Experiment gives ZnTe (F-43m) a = 6.101 Å and a density of 5.636 g/cm³ (cubic, single crystal, 298 K).
Task: estimate the PBE result for zinc telluride.
Answer: a-axis length 6.180 Å, mass density 5.432 g/cm^3, nearest-neighbor distance averaged over all atoms 2.676 Å and mean separation ⟨d⟩ between zinc and its 4 closest neighbors 2.676 Å

Task: estimate the r2SCAN+D3(BJ)-ATM result for a two-dimensional structure of TaHfSe4 [P2/m] (2 layers thick).
Answer: cleaving energy 0.3 J m-2

Experiment gives HfTiO4 (orthorhombic alpha-PbO2 type, disordered, Pbcn) a formation enthalpy of -2034 kJ/mol (powder, 298 K, oxide-melt solution calorimetry with tabulated oxide enthalpies).
Task: estimate the PBEsol result for HfTiO4 [Pmc21].
Answer: E_form -3.3 eV per atom

Q: What does GLLB-SC give for GeSnSiN4 [I212121]?
A: The m_e* is 0.26 m_0.

Q: What does LAK give for the (0001) surface plane of 4H-germanium (slab thickness 6.7 Å, H-passivated)?
A: The electron affinity (EA) is 3.6 eV.

Task: estimate the PBE+D3(BJ) result for the (11-20) surface plane of In5P2As3 [R3m] (film thickness 6.5 Å).
Answer: ionization potential 4.9 eV

Q: What does PBE0@PBE give for Ga3YO6 [R3]?
A: The calculated energy band gap is 5.0 eV.

Task: estimate the HSEsol result for a (100) film of MgSiO3 (about 12 Å thick (on the ordered crystal's own axes)).
Answer: calculated energy band gap 6.3 eV

Task: estimate the PBE result for the (100) surface plane of NiPtGeSi [Pmn21] (film thickness 7.0 Å).
Answer: mean density of states in a window of roughly ±0.2 eV centred on E_F 0.473 states/eV per atom

Measurements on ZrN (Fm-3m) find a work function of 3.9 eV.
Q: What does PBE give for the (10-10) surface plane of zirconium nitride [P63/mmc] (film thickness 5.5 Å)?
A: The work function φ is 3.4 eV.

Task: estimate the PET-OMat-S (machine-learned potential) result for AgScGe [P-62m].
Answer: cell volume per atom 19 A^3/atom

When GeSe (orthorhombic layered, Pnma) is measured, the ionisation energy is 5.48 eV (XPS).
Task: estimate the rev-vdW-DF2 result for a two-dimensional structure of orthorhombic germanium selenide (3 layers thick).
Answer: ionization potential 4.7 eV

Task: estimate the PET-OMat-S (machine-learned potential) result for a neutral N interstitial defect (N(i)) in fcc cobalt (27 atoms per supercell, pure elements as reference).
Answer: formation energy 0.3 eV

Q: What does RPBE give for a neutral O vacancy (VO) in nickel oxide [R-3m] (28-atom host supercell)?
A: The total spin moment per cell is 0.000 μ_B and the largest atomic spin magnetic moment is 1.373 μ_B.

Task: estimate the PBE result for the (001) surface of Fe2Co3 [I4/mmm] (14.2 Å film).
Answer: work function φ 4.1 eV

Task: estimate the SevenNet-0 (machine-learned potential) result for GePtS2Se2 [P2/m] (remark: doubtful: it includes the strain energy of another functional's geometry).
Answer: E_form -0.3 eV per atom

Task: estimate the PBE result for the (11-20) surface plane of Zn2MgS3 [R3m] (film thickness 7.7 Å).
Answer: calculated energy band gap 2.9 eV

Q: What does HSE06 give for a two-dimensional structure of Ga2Al4Te3Se3 (remark: doubtful)?
A: The electron affinity (EA) is 3.3 eV.

Measurements on InSb (F-43m) find an ionisation energy of 4.8 eV (photoemission threshold).
Q: What does PBEsol give for the (10-10) surface plane of wurtzite indium antimonide (film thickness 12.0 Å)?
A: The ionization potential is 4.5 eV.

Q: What does PBE give for the (001) surface plane of OsSbSe [P21/c] (film thickness 8.8 Å)?
A: The work function φ is 4.6 eV.

Q: What does LDA give for InGa3Se4 [P3m1]?
A: The calculated max. energy gap near E_F is 0.478 eV and the calculated E_gap (HOMO-LUMO) is 0.478 eV.

Q: What does PBE give for Ga3InAl2N6 [C2/m] (remark: doubtful)?
A: The low-frequency dielectric constant is 101.

Q: What does PBEsol give for the (11-20) surface plane of Zn2CdMgS4 [R3m] (film thickness 5.9 Å)?
A: The electron affinity (EA) is 3.6 eV.

Q: What does PBEsol give for the (001) surface plane of C38-type manganese aluminum germanide (film thickness 17.5 Å)?
A: The γ_surf is 1.5 J m-2.